{"formula": "Zn4Cd2Mg6Te3Se9", "sg": "Pm, no. 6", "case": "same cell size and shape as Mg6Cd2Zn4Te3S9", "xc": "hybrid DFT (HSE06)", "computed smallest direct gap [eV]": 1.247, "median optical excitation energy [eV]": 6.234}
{"formula": "C6H14N2Te10", "sg": "P-1, no. 2", "case": "under uniaxial strain of -2.4% in the [100] direction", "xc": "DFT (LDA)", "computed E_gap [eV]": 0.6}
{"formula": "ZrPd2In", "sg": "Fm-3m", "xc": "PBEsol+DMFT", "largest local d moment surviving at long times in the paramagnet [Bohr magnetons]": 0.000, "maximum short-time (τ = 0) d-shell moment [Bohr magnetons]": 0.759, "quasiparticle mass renormalization": 1.015}
{"formula": "C8H9IN2O3", "sg": "P-1", "xc": "HSE06+D3", "computed E_gap [eV]": 4.2}
{"formula": "rock-salt gallium telluride", "case": "under uniaxial strain of -0.75% in the [001] direction", "xc": "DFT-PBEsol", "V/N [Å^3/atom]": 24, "measured": "unstrained GaTe (C2/m): volume = 29.94 Å³/atom (diffraction)"}
{"formula": "Ba3As2S8", "sg": "P-3m1, no. 164", "case": "-1.5% isotropic strain within the (0001) plane", "xc": "hybrid DFT (HSE06)", "computed smallest direct gap [eV]": 2.224, "hole effective mass mh* harmonically averaged over directions [m_e]": 0.690, "median optical excitation energy [eV]": 7.318}
{"formula": "ZnHg3S3Te", "sg": "Pm, no. 6", "xc": "MACE-MPA-0 (machine-learned potential)", "formation energy per atom [eV per atom]": -0.3}
{"formula": "K2MoOCl5 (potassium oxopentachloromolybdate(V))", "sg": "I4mm, no. 107", "case": "under uniaxial strain of -1% in the [100] direction", "xc": "revTPSS", "maximum spin magnetic moment on a single atom [Bohr magnetons]": 0.844}
{"formula": "In2ZrHf3C2", "sg": "P-3m1, no. 164", "case": "ordered P-3m1 structure with 0% unlike-atom pairs", "xc": "DFT (r2SCAN)", "mean density of states in a window of roughly ±0.4 eV centred on EF [states/eV per atom]": 0.275, "relative energy E_rel (reference: P3m1 ordering) [meV atom⁻¹]": 1.141}
{"formula": "cubic Laves phase Co2Sc", "case": "spin-restricted", "xc": "DFT-PBEsol", "mean density of states in a window of roughly ±0.2 eV centred on EF [states/eV per atom]": 1.274, "total energy with respect to the ferromagnetically initialised solution [meV per Co atom]": 0.55}
{"formula": "TiNbCo4Ag2", "sg": "P-4m2", "xc": "DFT (r2SCAN)", "remark": "doubtful: the cells may be in different spin or electronic states, so their differences needn't come from the stated change", "mean density of states in a window of roughly ±0.2 eV centred on EF [states/eV per atom]": 0.460, "degree of spin polarisation around EF [%]": -50.23, "maximum spin magnetic moment on a single atom [Bohr magnetons]": 1.264}
{"formula": "NiInF6", "sg": "R-3, no. 148", "case": "spin-restricted", "xc": "DFT (LDA)", "mean density of states in a window of roughly ±0.4 eV centred on EF [states/eV per atom]": 0.569}
{"formula": "SbGaCl6", "sg": "C2, no. 5", "xc": "r2SCAN+D3(BJ)", "strong-absorption onset (α = 10 μm⁻¹) [eV]": 3.454, "589 nm reflectivity [%]": 14.22, "index of refraction at 589 nm": 2.211, "extinction coefficient at 589 nm": 0.000, "index of refraction at 193 nm": 1.666, "extinction coefficient at 193 nm": 1.560}
{"formula": "Sn4FeSc2Ge2", "sg": "I4/mmm, no. 139", "xc": "MACE-MPA-0 (machine-learned potential)", "min. optical phonon freq. at Γ (imag. as negative) [cm-1]": 23.41}
{"formula": "Ni6PdW", "sg": "P4/mmm, no. 123", "xc": "PET-OMat-S (machine-learned potential)", "remark": "without LO-TO splitting", "highest optical phonon frequency at Γ [cm-1]": 264}
{"formula": "Au2AgSn", "sg": "P4/mmm", "xc": "MACE-MPA-0 (machine-learned potential)", "formation energy per atom [eV per atom]": -0.1}
{"formula": "CaSe2", "sg": "C2/c, no. 15", "xc": "mBJ", "remark": "doubtful", "CBM effective mass [m_e]": 0.20}
{"formula": "MoRh2Co", "sg": "Cmcm", "xc": "DFT (r2SCAN)", "remark": "doubtful", "589 nm reflectivity [%]": 67.36, "index of refraction at 589 nm": 5.185, "extinction coefficient at 589 nm": 5.028, "index of refraction at 193 nm": 0.945, "extinction coefficient at 193 nm": 2.609}
{"formula": "B20 RuGe", "sg": "P213", "case": "+0.75% uniaxial strain along [001]", "xc": "TASK", "strong-absorption onset (α = 10 μm⁻¹) [eV]": 0.404, "589 nm reflectivity [%]": 49.91, "index of refraction at 589 nm": 4.905, "extinction coefficient at 589 nm": 2.074, "index of refraction at 193 nm": 2.659, "extinction coefficient at 193 nm": 2.553}
{"formula": "Hg9BeMg2S6Te6", "sg": "Cm, no. 8", "xc": "hybrid DFT (HSE06)", "remark": "doubtful: it includes the strain energy of another functional's geometry", "formation energy per atom [eV per atom]": -0.4}
{"formula": "Ni3IrZr2", "sg": "R-3m, no. 166", "xc": "PET-OMat-S (machine-learned potential)", "C44 [GPa]": 79.76, "isotropic Poisson ratio (VRH)": 0.322, "polycrystalline longitudinal sound velocity [km s⁻¹]": 5.264, "polycrystalline transverse sound velocity [km s⁻¹]": 2.699, "θD from elastic constants [K]": 367.2}
{"formula": "Zn3Cd2S2Te3", "sg": "Cm", "xc": "DFT-PBEsol", "V/N [Å^3/atom]": 26}
{"formula": "In2Al3N5", "sg": "Immm, no. 71", "xc": "DFT (LDA)", "remark": "doubtful", "CBM effective mass [m_e]": 0.32}
{"formula": "SnAlZr6C2", "sg": "Fm-3m, no. 225", "xc": "hybrid DFT (HSE06)", "computed E_gap [eV]": 0.0}
{"formula": "Ga2InPdLa", "sg": "Imm2, no. 44", "xc": "PET-OMat-S (machine-learned potential)", "V/N [Å^3/atom]": 22}
{"formula": "PbAg2BeTe4", "sg": "Ama2, no. 40", "xc": "DFT (r2SCAN)", "V/N [Å^3/atom]": 31}
{"formula": "Pt7V", "sg": "Fm-3m, no. 225", "case": "at 4 GPa", "xc": "DFT (LDA)", "remark": "doubtful", "net magnetization [Bohr magnetons per atom]": 0.1}
{"formula": "BiAgRb2Br6", "sg": "Fm-3m, no. 225", "case": "under uniaxial strain of -2% in the [111] direction", "xc": "DFT-PBEsol", "strain energy [meV atom⁻¹]": 0.766, "uniaxial stress σ (positive in tension) [GPa]": -0.332}
{"formula": "NiAu5As", "sg": "P4/mmm, no. 123", "xc": "hybrid DFT (HSE06)", "mean density of states in a window of roughly ±0.2 eV centred on EF [states/eV per atom]": 0.399, "C11 [GPa]": 147.8, "C12 [GPa]": 93.23, "C13 [GPa]": 111.7, "C33 [GPa]": 136.4, "C44 [GPa]": 27.60}
{"formula": "In4BAs3Sb2", "sg": "R3m", "case": "+0.5% biaxial strain in the (11-20) plane", "xc": "PET-OMat-S (machine-learned potential)", "strain energy [meV atom⁻¹]": 0.426, "avg. in-plane stress (+ = tension) [GPa]": 0.476}
{"formula": "BiNS2F6", "sg": "Cmmm, no. 65", "case": "+1.5% [100]/[010] shear strain", "xc": "HSE06+D3", "avg. NN distance rNN [angstrom]": 1.840, "minimum first-shell distance around F [angstrom]": 1.990, "maximum distance from F to its first-shell neighbors [angstrom]": 2.004}
{"formula": "W5Ge", "sg": "Cmmm, no. 65", "case": "same cell size and shape as V5Ge", "xc": "DFT (r2SCAN)", "avg. NN distance rNN [angstrom]": 2.569, "average distance from the W site to the atoms in its nearest-neighbour shell [angstrom]": 2.745}